## orthorhombic sodium lithium iodide (Na4LiI5) in Immm, #71, (100) surface, film thickness 4.4 Å
PBEsol results
ionization energy: 5.9 eV

## HgZn4S2Te3 in Cm
HSE06 results
unit cell dimension a: 13.98 angstrom
unit-cell edge length b: 4.193 angstrom
cell parameter along the c axis: 10.29 angstrom

## orthorhombic intermetallic Nb11W in Immm, #71, neutral Va_Nb center (site 3 of 5), 36-atom supercell
r²SCAN results
maximum displacement of a host atom from its unrelaxed position: 0.207 angstrom

## trigonal intermetallic CoPt2Ni3 in P-3m1, #164
EAM (force field) results
mean atomic volume: 12 Å^3/atom

## orthorhombic In4Ga4As3Sb5 in Pmm2, #25, neutral As_i center, 32-site supercell, all Δμ = 0 relative to the elemental phases
HSE06 results
remark: doubtful: it includes the strain energy of another functional's geometry
defect formation enthalpy ΔH_f: 2.4 eV

## rhombohedral platinum telluride (PtTe) in R-3m, #166
HSE06+D3(BJ) results
DOS within ~0.4 eV of E_F: 0.368 states/eV per atom

## Ag3Al in C2/c
mBEEF results
remark: doubtful: it includes the strain energy of another functional's geometry
E_f: -0.1 eV/atom

## trigonal titanium copper germanide (Ti3Cu4Ge2) in P31m, #157, neutral Cu_Ti center, 27-site supercell, all Δμ = 0 relative to the elemental phases
r²SCAN results
defect formation enthalpy ΔH_f: 2.0 eV

## orthorhombic scandium oxybromide in Pmmn, #59
r2SCAN+D3(BJ)-ATM results
mean atomic volume: 20 Å^3/atom
experiment: volume = 20.36 Å³/atom (293 K, diffraction)

## tetragonal intermetallic SrScPt2Zn in I-4m2, #119, (100) surface, film thickness 10.4 Å
PET-MAD-S 1.6 (machine-learned potential) results
surface formation energy: 1.1 J/m²

## Pb3S2Se in P21/m, (010) surface, 12.0 Å film
PBEsol results
E_vac − E_CBM: 3.4 eV

## cubic titanium copper oxide (Ti3Cu2O) in P4_132, #213
PBEsol+DMFT results
largest screened d-shell local moment in the paramagnetic phase: 0.279 Bohr magnetons
maximum instantaneous local moment of a d shell: 1.645 Bohr magnetons

## orthorhombic silver(III) oxide in Fdd2, #43, Ir_Ag center, 1-in-12 replacement
HSE06 results
remark: doubtful: it relaxed to a cell whose proportions differ from the given one's by over 8%
substitution energy: -1.9 eV

## orthorhombic calcium zinc aluminum silicide (CaZn2AlSi) in Imm2, #44
LDA results
remark: doubtful: it includes the strain energy of another functional's geometry
E_f: -0.4 eV/atom

## orthorhombic cesium calcium selenide (Cs2CaSe2) in Ibam, #72
PET-OMAD-S (machine-learned potential) results
compression modulus: 17 GPa

## orthorhombic TiSi3C4 in Amm2, #38, vanadium-for-titanium substitution, 1-in-6 replacement
HSE06 results
remark: doubtful
calculated largest eigenvalue gap in the neighborhood of the Fermi level: 1.364 eV